With HSE06, we obtain for TiNpLi2S4 (space group P2/m) a computed min. direct gap of 0.46 eV.

With HSE06, we obtain for CuSr2O2Br2 (space group I4/mmm) a computed min. direct gap of 3.36 eV.

With r2SCAN, we obtain for TcLaO4Br (space group C2/m) a computed min. direct gap of 0.51 eV.

Calculations on RbKGeS3 (space group C2/m) with HSE06 yield a computed min. direct gap of 3.38 eV and a bandgap calculated with spin–orbit coupling (SOC) of 3.30 eV.

Calculations on RuAg2TlBr8 (space group P2/m) with HSE06 yield a computed min. direct gap of 1.02 eV.

With HSE06, we obtain for AgYSrSe3 (space group P21/m) a computed min. direct gap of 1.76 eV and a bandgap calculated with spin–orbit coupling (SOC) of 1.66 eV.

With r2SCAN+rVV10, we obtain for CsAg2AuBr8 (space group P-1) a computed min. direct gap of 0.88 eV and a bandgap calculated with spin–orbit coupling (SOC) of 0.69 eV.

Calculations on La2AsH3 (space group C2/m) with r2SCAN yield a computed min. direct gap of 1.48 eV.

Calculations on Fe3SbP4O16 (space group Pm) with HSE06 yield a computed min. direct gap of 0.61 eV.

Calculations on LaSiF7 (space group P21/c) with HSE06 yield a computed min. direct gap of 9.89 eV and a bandgap calculated with spin–orbit coupling (SOC) of 9.80 eV.

Calculations on leucophanite (BeCaNaSi2O6F) with HSE06 yield a computed min. direct gap of 7.40 eV and a bandgap calculated with spin–orbit coupling (SOC) of 7.30 eV.

Calculations on C6H10EuN3O11P2 (space group C2/c) with HSE06 yield a computed min. direct gap of 2.99 eV.

With r2SCAN, we obtain for Na2ReF6 (space group P42/mnm) a computed min. direct gap of 4.08 eV and a bandgap calculated with spin–orbit coupling (SOC) of 2.34 eV.

With HSE06, we obtain for LiAuP2 (space group Cc) a computed min. direct gap of 0.99 eV, a bandgap calculated with spin–orbit coupling (SOC) of 0.66 eV and a computed lowest direct energy gap with spin–orbit effects of 1.03 eV.

As measured, BaAl2O7B2 (R32) has an optical gap of 6.19 eV. With GW (G0W0@r2SCAN), we obtain for BaAl2O7B2 (space group R32) a computed min. direct gap of 8.02 eV, a QP weight at the VBM of 0.81, a spectral weight of the quasiparticle peak at the CBM of 0.88, a bandgap calculated with spin–orbit coupling (SOC) of 8.01 eV and a computed lowest direct energy gap with spin–orbit effects of 8.01 eV.

With r2SCAN+rVV10, we obtain for ScMgRbCl6 (space group P-31c) a computed min. direct gap of 4.64 eV.